Computed values

YScH2O2 (space group P-4m2); an optimally tuned hybrid (PBE-based, with a spin-orbit correction); computed difference between the minimum direct gap and the fundamental gap with the optimally tuned hybrid functional: 0.63 eV
Tb2Fe17C (space group C2/m), (010) surface; r²SCAN; surface formation energy: 2.12 J/m2
monoclinic Fe2Cr3O12 (space group P21/c, monoclinic); r2SCAN+U; highest magnetic moment on any atom: 3.98 μ_B; magnetization: 0.00 T; FM stabilisation energy against the most favourable competing order: -8 meV per magnetic atom
orthorhombic CrVO4 (space group Pmn21, orthorhombic), gap: HSE06, wavelength: 193, thickness: 500; an independent-particle absorption spectrum (r2SCAN+U, shifted to HSE06's gap); computed optical absorption edge minus bandgap: 0.27 eV; RI at 193 nm: 2.21; birefringence Δn at 193 nm: 0.310
TlBi (space group P21/m); r2SCAN+rVV10; cell volume per atom: 31.4 Å³/atom
hexagonal WSe2 (space group P63/mmc, hexagonal); HSE06+D3 (remark: without LO-TO splitting); highest phonon wavenumber at q = 0 (without LO–TO splitting): 329 cm^-1; vs lab value: highest zone-centre phonon 310 cm⁻¹ (resonant Raman scattering)
monoclinic LaCu2O4 (space group C2/m, monoclinic); r2SCAN+U; incompressibility: 83 GPa
orthorhombic Cr3BeSiB4(114) slab (space group Imm2, orthorhombic); r²SCAN; surface formation energy: 2.32 J/m2